[r2SCAN meta-GGA] C₂SiW in P3m1, (11-20)-oriented surface, slab thickness = 7.7 Å: N(E) within ~0.2 eV of E_F = 0.324 states/eV per atom
[r2SCAN meta-GGA] Pb3C2Ge in P3m1, (11-20) surface, 8.0 Å film (remark: doubtful: the gap is so narrow that the bands may be crossed or inverted): calculated minimum direct energy gap = 0.169 eV
[r2SCAN meta-GGA] CoMn₂Pd in P4/mmm, (110)-oriented surface, slab thickness = 4.1 Å: net spin moment = 2.48 μB/atom
[MACE-MPA-0 (machine-learned potential)] CoFe₃Ni₂ in P4/mmm: enthalpy of formation = -0.01 eV/atom
[r²SCAN+rVV10] Al₂C₂Hf₃W in P3m1, Si substitutional on C (next to 3 Hf and 3 W), 1 in every 8 substituted: N(E) within ~0.4 eV of E_F = 0.307 states/eV per atom
[DFT (PBEsol)] Sn, (100) surface slab, around 12 angstroms thick, outermost tin swapped out for antimony: workfunction = 4.35 eV
[DFT (PBEsol)] eta2-AlCu in C2/m, Co substitutional on Cu (site 3 of 3), 1 in every 15 substituted (remark: doubtful): substitutional energy = -0.70 eV
[DFT (PBE)] CdMg₂O₅Zn₂ in Cm: enthalpy of formation = -1.80 eV/atom
[r2SCAN meta-GGA] NbWSe3Te in P3m1, neutral W-on-Se antisite (site 1 of 3), 24-atom cell: N(E) within ~0.4 eV of E_F = 0.586 states/eV per atom
[DFT (PBEsol)] Hf₂N₈Sn₃Zr in P1, neutral Sn vacancy defect (site 3 of 3), simulation box of 28 atoms (remark: doubtful): total magnetic moment per cell = 4 μB
[PET-MAD-S 1.6 (machine-learned potential)] TaNbC2 in P1, Mo substituting for Nb (site 2 of 3), 1 in 6: substitutional energy = 1.51 eV
[DFT (PBE)] AlAsFe₆N₂ in I-42m: unit-cell edge length a = 5.198 Å, c-axis lattice parameter = 7.772 Å
[PBE+D3] Ga₄In₂P₃Sb₃ in Pmm2, Cd substitutional on In, 1 in every 4 substituted (remark: doubtful: it includes the strain energy of another functional's geometry): substitutional energy = 0.05 eV
[DFT (PBEsol)] AlGaIn₂O₆ in P-6m2, neutral H interstitial defect, 30-atom cell, chemical potentials of the pure elements (remark: doubtful): formation energy = 1.41 eV
[MACE-MPA-0+D3(BJ) (machine-learned potential)] MoS₅SeW₂ in Cm, free-standing 2D crystal, 1 layer thick: energy of cleavage = 0.54 J/m²
[DFT (PBE)] Ge₅Si in Imm2, (010)-oriented surface, H-capped slab of thickness 18.1 Å: calculated VBM–CBM gap = 0.48 eV
[DFT (PBEsol)] TiN in I4/mmm, under +0.75% of biaxial strain in the (001) plane: N(E) within ~0.4 eV of E_F = 0.417 states/eV per atom
[SevenNet-0 (machine-learned potential)] As₂Pd₂Sr in I4/mmm, (100)-oriented surface, slab thickness = 8.7 Å: γ_surf = 0.47 J/m²
[rev-vdW-DF2] alpha-Hg₂MoO₄, free-standing 2D crystal, 1 layer thick: energy of cleavage = 0.53 J/m²
[DFT (PBEsol)] wurtzite MgSe, (11-20)-oriented surface, slab thickness = 8.4 Å: VBM depth below vacuum = 6.35 eV
[r²SCAN+SOC] PbSiSn₂ in P2₁/m (remark: doubtful: it includes the strain energy of another functional's geometry): enthalpy of formation = 0.18 eV/atom
[DFT (PBEsol)] MoN₅Ti₄ in C2/m: unit-cell edge length a = 9.929 Å, b-axis lattice constant = 2.966 Å, c-axis lattice parameter = 7.348 Å
[r²SCAN+rVV10] SnGe3 in R3m, (11-20) surface, 4.2 Å film, hydrogen-capped: calculated minimum direct energy gap = 2.163 eV
[DFT (PBE)] Pd, (001) surface slab, around 10 angstroms thick, outermost palladium swapped out for gold: workfunction = 5.25 eV
[WC] NRu₂ in R-3m (remark: doubtful: it includes the strain energy of another functional's geometry): enthalpy of formation = 0.31 eV/atom
[MACE-MPA-0 (machine-learned potential)] Ge₂Hf₃ in P4/mbm, (100)-oriented surface, slab thickness = 7.1 Å: γ_surf = 2.00 J/m²
[DFT (PBE)] Ba₃P₄ in Fdd2: cell volume per atom = 30.5 Å³ per atom [observed: volume = 29.74 Å³/atom (diffraction)]
[PET-OMAD-S (machine-learned potential)] HfNbCN in P4/mmm, (110) surface, 6.7 Å film: γ_surf = 1.51 J/m²
[WC] Au₂Sc in I4/mmm, (001)-oriented surface, slab thickness = 17.6 Å: workfunction = 4.49 eV
[DFT (PBE)] Cl₃CsSr in P1: enthalpy of formation = -2.35 eV/atom
[DFT (PBE)] B3 AlP, (110)-oriented surface, slab thickness = 9.7 Å: VBM depth below vacuum = 5.71 eV
[PET-OMAD-S (machine-learned potential)] Si3Ge2C3 in Fmm2: cell volume per atom = 13.2 Å³ per atom